{"compound": "CuO4Sr2Zn", "space_group": "#123", "method": "PBEsol", "volume [Å³/atom]": 15.6}
{"compound": "O7Si2TaZr", "space_group": "#5", "method": "r²SCAN", "remark": "doubtful: the cells may be in different spin or electronic states, so their differences needn't come from the stated change", "volume [Å³/atom]": 11.9}
{"compound": "CdHg2MgSSe3", "space_group": "#6", "method": "HSE06", "volume [Å³/atom]": 27.6}
{"compound": "Pb3SnS4", "space_group": "R-3m", "system": "at 2 GPa", "method": "r²SCAN", "volume [Å³/atom]": 25.3}
{"compound": "LaPd2Al", "space_group": "R-3m", "method": "mBEEF", "volume [Å³/atom]": 20.7}
{"compound": "Al3Mg3O2SSb3", "space_group": "#8", "method": "r²SCAN", "remark": "doubtful: the cell's symmetry or starting geometry may have kept it from a lower structure", "energy of formation [eV/atom]": -1.11}
{"compound": "Li3SbSe4", "space_group": "I-42m", "method": "PET-OMAD-S (machine-learned potential)", "volume [Å³/atom]": 24.7}
{"compound": "TaTi2AlB", "space_group": "P4/mmm", "method": "PET-MAD-S 1.6 (machine-learned potential)", "remark": "without LO-TO splitting", "top optical phonon [cm-1]": 756}
{"compound": "Cu2GeHgSe2Te2", "space_group": "#42", "system": "ε_biax = +1.6% in the (010) plane, all other strains zero", "method": "HSE06", "energy relative to the unstrained cell [meV/atom]": 4.871, "mean in-plane stress, positive in tension [GPa]": 1.797}
{"compound": "Cu5Pd", "space_group": "#155", "method": "SevenNet-l3i5 (machine-learned potential)", "energy of formation [eV/atom]": -0.07}
{"compound": "Cu2Ir3La", "space_group": "#191", "method": "PBEsol", "density of states within about 0.2 eV of the Fermi level [states/eV per atom]": 0.787, "shear modulus (Hill average) [GPa]": 84.35, "Young's modulus (Hill average) [GPa]": 222.3, "elastic constant C11 [GPa]": 317.2, "elastic constant C12 [GPa]": 173.8, "elastic constant C13 [GPa]": 127.7}
{"compound": "AlGaGeRb2Si", "space_group": "#8", "method": "r²SCAN", "mean distance from Ga to its 3 nearest neighbours [Å]": 2.441, "mean distance from Al to its 3 nearest neighbours [Å]": 2.455}
{"compound": "CsNaS", "space_group": "#166", "method": "r²SCAN", "volume [Å³/atom]": 34.6, "expt.": "CsNaS (P4/nmm): volume = 30.43 Å³/atom (diffraction)"}
{"compound": "O6PtSrW", "space_group": "#149", "method": "PET-OMAD-S (machine-learned potential)", "elastic constant C44 [GPa]": 38.19, "Poisson's ratio (Hill average)": 0.338, "longitudinal speed of sound in a polycrystal [km/s]": 4.533, "transverse speed of sound in a polycrystal [km/s]": 2.244, "elastic Debye temperature [K]": 311.1}
{"compound": "CaLuTeSe", "space_group": "R3m", "method": "TPSS", "remark": "doubtful: it includes the strain energy of another functional's geometry", "energy of formation [eV/atom]": -1.71}
{"compound": "Cs2F5OP", "space_group": "#107", "method": "PBEsol", "remark": "doubtful: two programs disagree under PBEsol", "volume [Å³/atom]": 19.3}
{"compound": "AlLaPt", "space_group": "#129", "method": "MACE-MPA-0 (machine-learned potential)", "elastic constant C44 [GPa]": 20.60, "Poisson's ratio (Hill average)": 0.384, "longitudinal speed of sound in a polycrystal [km/s]": 3.505, "transverse speed of sound in a polycrystal [km/s]": 1.522, "elastic Debye temperature [K]": 182.1}
{"compound": "VP", "space_group": "Cmcm", "method": "TM", "volume [Å³/atom]": 12.4, "expt.": "VP (P63/mmc): volume = 13.62 Å³/atom (diffraction)"}
{"compound": "AgCaCu2Zn2", "space_group": "#164", "method": "HSE03", "bulk modulus [GPa]": 59}
{"compound": "MgO3Zn2", "space_group": "#139", "system": "at 4.5 GPa", "method": "r²SCAN", "volume [Å³/atom]": 9.4}
{"compound": "BaBiHHg", "space_group": "#129", "method": "PBEsol", "energy of formation [eV/atom]": -0.50}
{"compound": "Ga4Ir2Sc", "space_group": "#166", "method": "LDA", "computed band gap [eV]": 0.00}
{"compound": "TaNbAu8", "space_group": "Cmmm", "method": "PBEsol", "density of states within about 0.2 eV of the Fermi level [states/eV per atom]": 0.449}
{"compound": "MgNSr3", "space_group": "#221", "method": "HSE12+SOC", "remark": "without LO-TO splitting", "top optical phonon [cm-1]": 198}
{"compound": "CdK4P2", "space_group": "#166", "method": "WC", "volume [Å³/atom]": 35.3}
{"compound": "FH3K2Mg", "space_group": "#71", "system": "biaxially strained by +1% in the (001) plane", "method": "r²SCAN", "energy relative to the unstrained cell [meV/atom]": 0.690, "mean in-plane stress, positive in tension [GPa]": 0.698}
{"compound": "Mg3Au2Ag", "space_group": "P4/mmm", "method": "PBEsol", "phonon-limited resistivity at 300 K [μΩ cm]": 6.1}
{"compound": "BaLiSb", "space_group": "#187", "method": "rev-vdW-DF2", "elastic constant C13 [GPa]": 11.72, "elastic constant C33 [GPa]": 62.54, "elastic constant C44 [GPa]": 16.84, "Poisson's ratio (Hill average)": 0.214, "longitudinal speed of sound in a polycrystal [km/s]": 3.581, "transverse speed of sound in a polycrystal [km/s]": 2.159}
{"compound": "H4GeNCl3", "space_group": "R3", "system": "at 0.5 GPa", "method": "HSE06+D3", "computed band gap [eV]": 3.22}
{"compound": "Ru3TiAl2", "space_group": "P-3m1", "method": "LDA", "longitudinal speed of sound in a polycrystal [km/s]": 6.777, "transverse speed of sound in a polycrystal [km/s]": 3.657, "elastic Debye temperature [K]": 514.0}
{"compound": "GeSi5", "space_group": "#119", "system": "uniaxially strained by -2.4% along [001], zero transverse strain", "method": "PBEsol", "energy relative to the unstrained cell [meV/atom]": 5.584, "uniaxial stress, positive in tension [GPa]": -3.670}
{"compound": "La2PtAl3", "space_group": "R-3m", "system": "at 0.5 GPa", "method": "HSE06", "density of states within about 0.2 eV of the Fermi level [states/eV per atom]": 0.430}